Stillinger-Weber (force field) predicts that ordered CdSe0.25Te0.75 [Cm] (under biaxial strain of +1.2% in the (100) plane) has an atomic volume of 32.8 A^3/atom.
MACE-MPA-0 (machine-learned potential) gives TiAl2SrO6 [P4/mmm] an atomic volume of 10.1 A^3/atom.
TPSS gives BaMn2As2 [I4/mmm] (at 20 GPa) an atomic volume of 16.8 A^3/atom.
PET-OMat-S (machine-learned potential) predicts that polar orthorhombic ZrO2 has an atomic volume of 11.6 A^3/atom. Experimentally, ZrO2 (Pca21) has a volume of 11.28 Å³/atom (diffraction).
SevenNet-l3i5 (machine-learned potential) gives CuNbO3 [R-3c] an atomic volume of 11.4 A^3/atom. In experiments on CuNbO3 (C2/m), the volume is 13.54 Å³/atom (diffraction).
GGA-PBEsol gives Ti2ZrHfO8 [Pmm2] (external pressure of 7.5 GPa) an atomic volume of 10.0 A^3/atom.
GGA-PBE gives In5GaN6 [Cm] an atomic volume of 15.3 A^3/atom.
LAK gives B2 RuZr an atomic volume of 18.2 A^3/atom. In experiments on it, the volume is 17.16 Å³/atom (diffraction).